[PBE+D3(BJ)] LiYZn₆P₅ in I4mm, No. 107, at 1.5 GPa: volume change = -2.885 %
[PBE] W₂TiVO₈ in Pmmm, No. 47 (remark: doubtful): formation energy per atom = -2.3 eV/atom
[PBE0] SbGaS2Te in Imm2, at 3 GPa: theoretical band gap Eg = 1.0 eV
[HSE06@PBE] MoSSe, isolated sheet, +1% biaxial strain in its plane: theoretical Eg (direct) = 2.173 eV
[HSE06@PBE] ZnLu₂S₄ in Fd3̄m, No. 227: theoretical band gap Eg = 1.6 eV; vs experiment: ZnLu2S4 (olivine type, Pnma): band gap = 3.7 eV
[rev-vdW-DF2] α-GeS: theoretical Eg (direct) = 1.150 eV; vs experiment: smallest direct gap = 1.6 eV (single crystal, room-temperature absorption)
[LDA] TaTiN2 in P4/mmm, +1.6% biaxial strain in the (001) plane (remark: doubtful): strain-induced change in total energy = 12.74 meV atom⁻¹
[GFN1-xTB (tight binding)] W4S5Se3 in Pm, -0.5% biaxial strain in the (001) plane (remark: doubtful): reciprocal of the direction-averaged inverse hole effective mass = 1.132 m_0
[PBE] SrAl2ZrO6 in Imm2, +0.8% biaxial strain in the (001) plane: electron effective mass = 1.27 m_0
[PBEsol] VGaP in P6̄2m, No. 189: volume per atom = 14 Å^3/atom
[PBEsol] NbWAsP3 in Cm, at 4 GPa: volume per atom = 15 Å^3/atom
[PBE+D3(BJ)] Al₂SeS in P6̄m2, No. 187, -0.8% biaxial strain in the (0001) plane (remark: without LO-TO splitting): maximum zone-center phonon frequency (no LO-TO splitting) = 490 cm^-1
[HSE06@PBE] Li₆NBr₃ in I4/m, No. 87, -4.5% uniaxial strain along [100]: theoretical band gap Eg = 3.4 eV
[r²SCAN] TaW4C5 in P-6m2: theoretical band gap Eg = 0.0 eV
[PET-OMAD-S (machine-learned potential)] Sn₅Ge in F222, No. 22, -2% biaxial strain in the (001) plane: strain-induced change in total energy = 5.411 meV atom⁻¹, mean biaxial stress (tension positive) = -1.715 GPa
[PBEsol] TiBiFe2O6 in R3, -1.5% uniaxial strain along [0001] (remark: not the ground state): average transverse strain = 0.415 %
[r²SCAN] Na₂Si₂O₅ in Ccc2, No. 37, +1% biaxial strain in the (001) plane: volume per atom = 14 Å^3/atom; vs experiment: unstrained Na2Si2O5 (P21/c): volume = 12.80 Å³/atom (diffraction)
[WC] rhombohedral Sb (remark: doubtful): density of states within about 0.2 eV of the Fermi energy = 0.070 states/eV per atom
[RPBE+D3] AlB₅N₃As₃ in C2, No. 5, on the lattice of AlB5N3P3: theoretical band gap Eg = 0.8 eV
[GFN1-xTB (tight binding)] Co4GeSi3 in R3, +1.12% shear strain between [11-20] and [0001]: strain-induced change in total energy = 0.360 meV atom⁻¹, shear stress σs = 0.898 GPa
[PBE] Hf3Zr2C2N3 in Cm, +1.5% biaxial strain in the (100) plane: longest Zr bond length in the first coordination shell = 2.386 Å, perpendicular strain ε⊥ along the (100) normal = -0.790 %
[PBE+D3(BJ)] WS₂ in P6₃/mmc, No. 194, +3.6% biaxial strain in the (0001) plane, other dimensions held: lowest zone-center optical phonon frequency (negative if imaginary) = 23.85 cm^-1, orientationally averaged electronic relative permittivity εr,∞ = 11.95, isotropically averaged refractive index n(λ → ∞) = 3.457; vs experiment: unstrained WS2 (3R, R3m): electronic permittivity = 19 (in the basal plane, 298 K, derived from reflectance at 0.83 um); unstrained WS2 (layered, uniaxial, P63/mmc): refractive index = 2.44 (at 1550 nm, along c, spectroscopic ellipsometry)
[PBEsol] Pt₂CoNi in I4̄m2, No. 119: density of states within about 0.2 eV of the Fermi energy = 1.210 states/eV per atom, mean carrier speed at the Fermi energy = 2.852 10⁵ m/s, DOS spin polarization near EF = -52.37 %, highest spin magnetic moment among all atomic sites = 1.826 μ_B, ħω_p (directional average) = 5.330 eV, ωp (basal plane) = 5.526 eV
[SevenNet-l3i5 (machine-learned potential)] matlockite-type BaFCl in P4/nmm (remark: without LO-TO splitting): maximum zone-center phonon frequency (no LO-TO splitting) = 266 cm^-1
[LDA] Ba₂RuSnO₆ in P4/mmm, No. 123 (remark: doubtful): highest spin magnetic moment among all atomic sites = 0.009 μ_B
[MACE-MPA-0 (machine-learned potential)] ZnCu₂P₂ in I4/mmm, No. 139: lowest zone-center optical phonon frequency (negative if imaginary) = -107.4 cm^-1
[PBEsol] SrPbTi2O6 in I-42m: volume per atom = 12 Å^3/atom
[r²SCAN] GeSb₂Se₂Te₂, isolated sheet (remark: doubtful): E_vac − E_CBM = 5.3 eV
[HSEsol] SrFe₂P₄O₁₄ in P1̄, No. 2, spins alternating (001) planes: theoretical band gap Eg = 3.7 eV
[revTPSS] Cs₂HfPCl in P6̄m2, No. 187 (remark: doubtful: it includes the strain energy of another functional's geometry): formation energy per atom = -0.7 eV/atom
[HSE06] cubic ZrO₂: theoretical band gap Eg = 5.0 eV; vs experiment: band gap = 5.8 eV (cubic fluorite, indirect)
[PBE] Pd₂Co₂GeSi₃ in Pm, No. 6: crystal density = 7.335 g/cm³, average nearest-neighbor distance = 2.339 Å, unit-cell parameter a = 5.453 Å, length of lattice vector b = 3.353 Å, c-axis lattice parameter = 6.037 Å, β angle of the conventional unit cell = 90.91 degrees